Crystal & Space group & Method & Result & experiment \\
\hline
AlYZr & I4/mmm, #139 & r2SCAN & bulk modulus 70 GPa & - \\
HgTe & Pmma, #51 & r2SCAN & average volume per atom 36.0 Å³ per atom & HgTe (F-43m): volume = 33.50 Å³/atom (diffraction) \\
Li$_{3}$O$_{12}$P$_{3}$Sb$_{2}$ & P2$_{1}$/c, #14 & r2SCAN & calculated electronic band gap 4.22 eV & - \\
B$_{12}$SbSnTi$_{7}$ & P3m1, #156 & r2SCAN & ρ 5.18 g/cm³; crystal binding energy relative to isolated atoms 6.33 eV atom⁻¹; DOS(E$_{F}$) 0.238 per eV per atom & - \\